Benchmark for CaZnF4 (I41/a)

Lattice constant a. Measurements give 5.279 Å (scheelite) and 5.323 Å (scheelite type). Calculations give 5.257 Å with DFT (r2SCAN) and 5.351 Å with DFT (PBE).

Lattice constant c. Experiment gives 11.012 Å (scheelite type) and 11.021 Å (scheelite). Calculations give 11.22 Å with DFT (PBE) and 10.99 Å with DFT (r2SCAN).

Volume. In the lab it is 13.00 Å³/atom (diffraction). Calculations give 12.79 Å³/atom with vdW-DF3-opt2, 13.38 Å³/atom with SevenNet-0 (machine-learned potential), 12.49 Å³/atom with r2SCAN0, 12.7 Å³/atom with AFQMC on the volume (with the RPA's size correction), 11.75 Å³/atom with DFT-LDA, 12.32 Å³/atom with PBEsol+D3(BJ), 13.39 Å³/atom with PET-OMat-S (machine-learned potential), 12.99 Å³/atom with hybrid DFT (HSE06), 12.68 Å³/atom with PET-MAD-S 1.6 (machine-learned potential), 12.96 Å³/atom with PBE0, 13.39 Å³/atom with DFT (PBE), 12.45 Å³/atom with r2SCAN+rVV10, 12.65 Å³/atom with DFT (r2SCAN) and 12.63 Å³/atom with DFT (PBEsol).